DFT results

When a neutral vacant Zn site in F5LaZn (C2/c) (28-atom cell) is calculated with PBEsol, the calculated largest E_g near the Fermi energy is 5.794 eV and the calculated E_gap (HOMO-LUMO) is 0.000 eV.
When Sn substituting for W in ZnWO4 (P2/c) (1 in 4) is calculated with HSE06, the calculated largest E_g near the Fermi energy is 2.409 eV, the calculated E_gap (HOMO-LUMO) is 2.010 eV, the M_tot per cell is 2 Bohr magnetons and the largest local spin magnetic moment μ_spin is 0.841 Bohr magnetons.
When a neutral vacant N site (next to 1 Al and 5 Sc) in AlN5Sc4 (I4/m) (30-atom cell) is calculated with HSE06, the calculated largest E_g near the Fermi energy is 0.513 eV and the calculated E_gap (HOMO-LUMO) is 0.000 eV.
When a Re atom occupying a Ga lattice site in wurtzite GaN (2.78% Re) is calculated with sX-LDA, the calculated largest E_g near the Fermi energy is 2.143 eV, the calculated E_gap (HOMO-LUMO) is 0.637 eV, the M_tot per cell is 0.000 Bohr magnetons and the largest local spin magnetic moment μ_spin is 0.002 Bohr magnetons. Measurements on undoped GaN (P63mc) find a band gap of 3.3 eV (298 K).
We ran HSE06 on YbCd2Sb2 (P-3m1) (remark: 4f levels left out) and found that its calculated largest E_g near the Fermi energy is 0.706 eV and its calculated E_gap (HOMO-LUMO) is 0.706 eV.
When a Ge atom occupying a Si lattice site in gittinsite (CaO7Si2Zr) (1 in 6) is calculated with HSE06, the calculated largest E_g near the Fermi energy is 6.612 eV and the calculated E_gap (HOMO-LUMO) is 6.612 eV.
We ran r²SCAN on N substituting for O (site 4 of 4) in CsBiNb2O7 (Pmc21) (1 in 28) and found that its calculated largest E_g near the Fermi energy is 1.411 eV and its calculated E_gap (HOMO-LUMO) is 1.069 eV.
When an As atom occupying a Te lattice site (site 2 of 3) in a sheet of Bi2Te3 (1 in 18) is calculated with HSE06, the calculated largest E_g near the Fermi energy is 1.381 eV and the calculated E_gap (HOMO-LUMO) is 0.000 eV.
When a Pb atom occupying a Ga lattice site (4-fold site) in Ga3K (F222) (1 in 18) is calculated with HSE06, the calculated largest E_g near the Fermi energy is 0.363 eV and the calculated E_gap (HOMO-LUMO) is 0.000 eV.
When a Sn atom occupying an In lattice site (site 1 of 2) in AlIn2P3 (C2221) (1 in 8) is calculated with r²SCAN+rVV10, the calculated largest E_g near the Fermi energy is 1.181 eV and the calculated E_gap (HOMO-LUMO) is 0.000 eV.
We ran HSE06 on a neutral Te vacancy (next to 2 Cd and 2 Hg) in CdHg4Se3Te2 (Cm) (30-atom cell) and found that its calculated largest E_g near the Fermi energy is 0.856 eV and its calculated E_gap (HOMO-LUMO) is 0.856 eV.
When Al4O7Sn (Pmn21) is calculated with ωB97X, the calculated largest E_g near the Fermi energy is 9.376 eV and the calculated E_gap (HOMO-LUMO) is 9.376 eV.
When a Cu atom occupying a Mg lattice site in chalcopyrite MgSb2Sn (1 in 10) is calculated with r²SCAN+rVV10, the calculated largest E_g near the Fermi energy is 0.598 eV and the calculated E_gap (HOMO-LUMO) is 0.000 eV.
When a Te atom occupying a Se lattice site in S2SeZn3 (P-4m2) (1 in 8) is calculated with DD-RSH-CAM, the calculated largest E_g near the Fermi energy is 3.093 eV and the calculated E_gap (HOMO-LUMO) is 3.093 eV.
When InGaAl3As5 (Cm) is calculated with HSE06, the calculated largest E_g near the Fermi energy is 1.917 eV and the calculated E_gap (HOMO-LUMO) is 1.917 eV.
When an Y atom occupying an In lattice site in hexagonal GaInO3 (1 in 6) is calculated with DD-RSH-CAM+SOC, the calculated largest E_g near the Fermi energy is 4.853 eV and the calculated E_gap (HOMO-LUMO) is 4.853 eV. Experimentally, undoped GaInO3 (β-Ga2O3 type, C2/m) has a band gap of 3.3 eV (approximate).
We ran B3PW91 on InLiMgO3 (Imm2) and found that its calculated largest E_g near the Fermi energy is 4.464 eV and its calculated E_gap (HOMO-LUMO) is 4.464 eV.
We ran HSE06 on Co substituting for Cu in CuAlS2 (P-4m2) (1 in 16) and found that its calculated largest E_g near the Fermi energy is 1.889 eV, its calculated E_gap (HOMO-LUMO) is 1.889 eV, its M_tot per cell is 2 Bohr magnetons and its largest local spin magnetic moment μ_spin is 1.843 Bohr magnetons. Experimentally, undoped CuAlS2 (I-42d) has a band gap of 3.45 eV.
When a neutral vacant La site in LaO3Sc (P21/m) (30-atom cell) is calculated with HSE06, the calculated largest E_g near the Fermi energy is 2.899 eV, the calculated E_gap (HOMO-LUMO) is 1.786 eV, the M_tot per cell is 3 Bohr magnetons and the largest local spin magnetic moment μ_spin is 0.825 Bohr magnetons. In the lab, undoped LaO3Sc (Pnma) shows a band gap of 6.0 eV (onset of optical conductivity).
We ran HSE06 on the neutral Zr self-interstitial in Ni2O6SnZr (R3) (40-atom cell) (remark: not the ground state) and found that its calculated largest E_g near the Fermi energy is 0.691 eV, its calculated E_gap (HOMO-LUMO) is 0.674 eV, its M_tot per cell is 14 Bohr magnetons and its largest local spin magnetic moment μ_spin is 1.704 Bohr magnetons.
When As2PtSi3 (P1) is calculated with LDA, the calculated largest E_g near the Fermi energy is 0.249 eV and the calculated E_gap (HOMO-LUMO) is 0.249 eV.
When a S atom occupying a Te lattice site in CuInSiTe4 (I-4) (1 in 20) is calculated with B3PW91, the calculated largest E_g near the Fermi energy is 2.209 eV and the calculated E_gap (HOMO-LUMO) is 2.209 eV.
We ran HSE06 on a Se atom occupying an O lattice site in lithium niobite (LiNbO2) (2.78% Se) and found that its calculated largest E_g near the Fermi energy is 2.366 eV and its calculated E_gap (HOMO-LUMO) is 2.366 eV.
We ran HISS on a neutral Cs antisite on the Rb site in CsI4RbTl2 (P2/m) (32-atom cell) and found that its calculated largest E_g near the Fermi energy is 3.962 eV and its calculated E_gap (HOMO-LUMO) is 3.962 eV.
We ran r²SCAN on Ge9Si2Sn (P-4m2) and found that its calculated largest E_g near the Fermi energy is 0.328 eV and its calculated E_gap (HOMO-LUMO) is 0.328 eV.
We ran HSE06 on a two-dimensional crystal of S5Se5Sn4Ti and found that its calculated largest E_g near the Fermi energy is 1.018 eV and its calculated E_gap (HOMO-LUMO) is 1.018 eV.
We ran CAM-B3LYP on a Na atom occupying a Li lattice site (site 2 of 2) in CaCl6Li2Pb (R3) (1 in 8) and found that its calculated largest E_g near the Fermi energy is 8.072 eV and its calculated E_gap (HOMO-LUMO) is 8.072 eV.
We ran HSE06 on a Fe atom occupying a Mn lattice site in AlF5Mn (Cmcm) (1 in 6) and found that its calculated largest E_g near the Fermi energy is 4.642 eV, its calculated E_gap (HOMO-LUMO) is 4.642 eV, its M_tot per cell is 29 Bohr magnetons and its largest local spin magnetic moment μ_spin is 4.399 Bohr magnetons.
When Ru substituting for V (site 3 of 4) in SrV4O10 (P-1) (1 in 8) is calculated with r²SCANh (remark: doubtful), the calculated largest E_g near the Fermi energy is 1.839 eV.
We ran PBEsol on Pb substituting for Ag in LiAgGa2S4 (I-4) (1 in 4) and found that its calculated largest E_g near the Fermi energy is 1.193 eV and its calculated E_gap (HOMO-LUMO) is 0.000 eV.
When a Se atom occupying a P lattice site (site 2 of 2) in AsGa4NP2 (Cm) (1 in 8) is calculated with HSE06, the calculated largest E_g near the Fermi energy is 0.226 eV and the calculated E_gap (HOMO-LUMO) is 0.000 eV.
When N substituting for O (next to 2 Ca and 4 Sr) in SrCaO2 (P4/mmm) (1 in 16) is calculated with HSE06 (remark: doubtful: the run may have ended in a false, metastable or unconverged electronic or spin state), the calculated largest E_g near the Fermi energy is 2.848 eV and the calculated E_gap (HOMO-LUMO) is 0.000 eV.